MACE-MPA-0 (machine-learned potential) run on Ce2MnN2Cl2 in I4/mmm finished: formation energy = -1.5 eV per atom
DFT (PBE) run on W2CuAl5 in P4/mmm, -1.6% biaxial strain in the (110) plane (remark: doubtful) finished: strain perpendicular to the (110) plane = 0.544 %
AM05 run on K4PtNiH4 in P4/mmm, -2% uniaxial strain along [110] (remark: doubtful: the gap is so narrow that the bands may be crossed or inverted) finished: calculated E_gap = 0.1 eV
DFT (PBEsol) run on Au2PdIn in P3m1 finished: volume = 18 Å³/atom
PET-OMAD-S (machine-learned potential) run on YGa4AlN6 in P3m1 finished: volume = 12 Å³/atom
DFT (r2SCAN) run on TiWO5 in Pmc2_1 (remark: doubtful) finished: hole conductivity effective mass (directional harmonic mean) = 3.954 m₀
DFT (r2SCAN) run on In2AlAs2Sb in P3m1 finished: a-axis lattice constant = 4.318 Å, c lattice constant = 10.67 Å, mass density = 5.092 g cm⁻³, average distance from each atom to its closest neighbor = 2.622 Å
DFT (PBEsol) run on wurtzite zinc sulfide in P6_3mc, (0001) biaxial strain, ε_∥ = -2.4%, ε_⊥ = 0 finished: average distance from each atom to its closest neighbor = 2.282 Å, shortest bond length from S to its first coordination sphere = 2.282 Å, d_max from S to its first coordination shell = 2.291 Å
DFT (PBE) run on ordered Sc0.5In0.5N in R-3m, +1.5% uniaxial deformation along [0001], cell otherwise fixed finished: softest optical mode frequency at q = 0 (negative if unstable) = 115.3 1/cm, mean electronic dielectric constant ε_∞ = 9.381
DFT (PBE) run on CdGaS2Cl in P2/m finished: formation energy = -0.5 eV per atom
DFT (LDA) run on Pb2SSe, sheet, +4% uniaxial strain along a shortest lattice vector finished: strain energy = 8.699 meV per atom, 2D uniaxial stress σ (positive in tension) = 1.561 N/m
DFT (PBEsol) run on ZrSi5C3Ge3 in Pm, under 8 GPa pressure finished: volume = 14 Å³/atom
PET-OMat-S (machine-learned potential) run on Cr3Si-type V3Ge finished: volume = 14 Å³/atom; vs measured: volume = 13.61 Å³/atom (diffraction)
DFT (PBEsol) run on YAuTi2O6 in Pmn2_1 finished: conduction-band effective mass = 2.11 m₀
DFT (PBE) run on HfTa3C4 in Pm-3m finished: softest optical mode frequency at q = 0 (negative if unstable) = 147.5 1/cm
PBEsol0 run on copper(I) tetrabromoaluminate (CuAlBr4) in Cmmm finished: calculated direct gap E_g,dir = 2.021 eV; vs measured: CuAlBr4 (P-42c): optical gap = 4.39 eV (powder, diffuse reflectance onset)
PET-MAD-S 1.6 (machine-learned potential) run on Ga4AlAs5 in I-4 finished: formation energy = -0.5 eV per atom
DFT (LDA) run on CoPtPdNi in Pmmm finished: mean density of states in a window of roughly ±0.2 eV centred on E_F = 1.554 states/eV per atom, ⟨v_F⟩ = 2.534 10⁵ m/s, spin polarization around the Fermi energy = -69.87 %, maximum site-projected spin moment = 1.878 μ_B
SevenNet-l3i5 (machine-learned potential) run on PdPt3Ge2Si2 in Pm finished: polycrystalline shear modulus in the Voigt-Reuss-Hill approximation = 27.82 GPa, Hill Young's modulus E_H = 78.32 GPa
GLLB-SC run on sodium niobate (NaNbO3) in Amm2, -3% [010] uniaxial strain finished: calculated direct gap E_g,dir = 4.994 eV; vs measured: unstrained NaNbO3 (Pbcm): smallest direct gap = 4.45 eV (295 K, spectroscopic ellipsometry)
MACE-MPA-0 (machine-learned potential) run on HfTi2IrSi4 in Pm, (001) biaxial strain, ε = -1.2% finished: strain energy = 2.433 meV per atom, average in-plane stress (tensile positive) = -2.159 GPa
DFT (PBEsol) run on Pd2IrNiGe2 in P-6m2 finished: formation energy = -0.3 eV per atom
PET-MAD-S 1.6 (machine-learned potential) run on cubic potassium niobate, +2.4% uniaxial deformation along [111], cell otherwise fixed (remark: without LO-TO splitting) finished: highest-frequency Γ mode without LO–TO splitting = 443 1/cm; vs measured: unstrained KNbO3 (cubic, Pm-3m): highest zone-centre phonon = 815 cm⁻¹ (1180 K, LO3 mode, IR reflectance)
r2SCAN+D3(BJ) run on tin diselenide (SnSe2) in Ibam, +1.5% [100] uniaxial strain finished: volume = 33 Å³/atom; vs measured: unstrained SnSe2 (P-3m1): volume = 25.64 Å³/atom (diffraction)